First-principles data

GGA-PBEsol gives CuScS2 (space group I-42d) (on the lattice of CuInS2) (remark: without LO-TO splitting) a maximum zone-center phonon frequency (no LO-TO splitting) of 348 cm-1.

r²SCAN predicts that rhombohedral AlGa2In2P5 (space group #160) (remark: without LO-TO splitting) has a maximum zone-center phonon frequency (no LO-TO splitting) of 446 cm-1.

r2SCAN+D3(BJ) gives hexagonal Sb2Te (space group #164) (remark: without LO-TO splitting) a maximum zone-center phonon frequency (no LO-TO splitting) of 176 cm-1. Experiment gives Sb2Te (P-3m1) a highest zone-centre phonon of 162 cm⁻¹ (film, Raman at room temperature).

r2SCAN+D3(BJ) predicts that trigonal Nb3WSSe7 (space group #156) (remark: without LO-TO splitting) has a maximum zone-center phonon frequency (no LO-TO splitting) of 373 cm-1.